Calculations on Ca2YI6 in P2/m with r²SCAN+rVV10 yield a mean atomic volume of 39.3 Å³/atom.

With r2SCAN, we obtain for RbPbF3 in P6_3 a mean atomic volume of 28.0 Å³/atom.

Calculations on cotunnite-type ZrO2 in Pnma with r²SCANh yield a mean atomic volume of 10.0 Å³/atom. In experiments on ZrO2 (P21/c), the volume is 11.74 Å³/atom (diffraction).

With r2SCAN, we obtain for ordered RbHg0.5Zn0.5F3 in Fm-3m a mean atomic volume of 16.0 Å³/atom.

Calculations on MoCoB3 in Cmcm with r2SCAN yield a mean atomic volume of 8.3 Å³/atom.

With r²SCAN+U, we obtain for CaMn2O5 in Cmcm a mean atomic volume of 10.6 Å³/atom.

With r2SCAN, we obtain for α-CdIn2Se4 a mean atomic volume of 29.3 Å³/atom.

With PBE, we obtain for Rb4GeSe4 in P4_2/nmc a mean atomic volume of 38.0 Å³/atom.

With r2SCAN, we obtain for hexagonal Gd2O3 a mean atomic volume of 14.2 Å³/atom. In experiments on Gd2O3 (Ia-3), the volume is 15.70 Å³/atom (diffraction).

With r2SCAN, we obtain for Li5Be4N3 in R-3m a mean atomic volume of 10.9 Å³/atom.

Calculations on ScMgMn6Ge5 in R3m with r2SCAN yield a mean atomic volume of 15.2 Å³/atom.

Calculations on KCuMnS2 in I-4m2 with r2SCAN yield a mean atomic volume of 20.4 Å³/atom.